First-principles data

| crystal | space group | case | method | remark | result | expt. |
|---|---|---|---|---|---|---|
| BaIn2V4O12 | I-4, no. 82 | - | r2SCAN | - | largest on-site spin moment 0.000 μ_B | - |
| GaAs | P6_3/mmc, no. 194 | keeping the AlAs lattice | PBE+D3(BJ) | - | frequency of the lowest Γ-point optical mode (negative values denote imaginary frequencies) 108.0 cm⁻¹ | - |
| Cs3HBr2 | P-6m2, no. 187 | - | LDA | without LO-TO splitting | ω_max(Γ) 569 cm⁻¹ | - |
| cuprite (Cu2O) | - | - | r2SCAN | - | G_Hill 7.34 GPa; Young's modulus (Voigt–Reuss–Hill average) 21.62 GPa; elastic stiffness coefficient c11 138.9 GPa; elastic stiffness coefficient c12 121.3 GPa; elastic stiffness coefficient c44 6.50 GPa | shear modulus = 10.35 GPa (cuprite), Young's modulus = 30.1 GPa, C11 = 121 GPa, C12 = 108.6 GPa (cuprite, 293 K), C44 = 12.1 GPa (pulse-echo) |